compound & symmetry & system & method & remark & result & measured \\
\hline
zinc-blende InP & F-43m & - & DFT-PBEsol & - & average volume per atom 25.3 Å3/atom & volume = 25.41 Å³/atom (diffraction) \\
Pb3HfTi2O9 & Pmm2 & - & LDA+U & doubtful & mh* (harmonic average over directions) 0.506 m0 & - \\
CdZn3Te4 & Cm & - & HSE06@PBE & - & theoretical Eg 1.89 eV & - \\
Hf2SnGeO8 & Cmmm & -1.5% biaxial strain in the (010) plane & PET-MAD-S 1.6 (machine-learned potential) & - & average volume per atom 11.3 Å3/atom & - \\
Mo1 Se2 Te2 Ti1 & - & atomically thin sheet & DFT-r2SCAN & - & ΔHf -0.64 eV atom⁻¹ & - \\
S3 Se1 W2 & P3m1 & - & PBE+D3(BJ) & - & static dielectric constant 12.2 & - \\
Pb5Se2Te3 & C2/m & +0.5% biaxial strain in the (001) plane & MACE-MPA-0 (machine-learned potential) & - & energy difference ΔE with respect to the unstrained lattice 0.398 meV per atom; average in-plane stress (tensile positive) 0.379 GPa & - \\
Nb1 O4 W1 & I-4m2 & - & DFT-PBE & - & a-axis length 4.002 Å; cell length c 8.561 Å; calculated density 8.253 g/cm^3; average nearest-neighbor distance 2.001 Å & - \\
La2O2Te & I4/mmm & +1% biaxial strain in the (001) plane & DFT-PBE & without LO-TO splitting & highest optical phonon frequency at Γ 393 cm^-1 & - \\
N3 Nb2 Ti1 & I4/mmm & +1% axial strain in the [110] direction & DFT-PBE & - & average strain perpendicular to the loading direction -0.146 % & - \\
calcium sulphate & F-43m & P = 2 GPa & PBEsol0 & - & theoretical minimum direct energy gap 7.610 eV & - \\
Ba1 O6 Sr1 Te2 & Pm & - & DFT (LDA) & - & minimum first-shell distance around O 1.876 Å; first-shell O bond distance (max.) 1.923 Å & - \\
I6 Mo1 Na3 & Fm-3m & P = 15 GPa & DFT-PBEsol & - & theoretical Eg 0.00 eV & - \\
hcp cobalt & - & - & DFT-PBE & - & average volume per atom 10.8 Å3/atom & volume = 11.08 Å³/atom (diffraction) \\
Mo2 N3 V1 & P-6 & - & optB88-vdW & doubtful: it includes the strain energy of another functional's geometry & ΔHf -0.88 eV atom⁻¹ & - \\
Cd1 In2 Se2 Te2 & C2 & -1.5% axial strain in the [100] direction & DFT (LDA) & - & average volume per atom 30.2 Å3/atom & - \\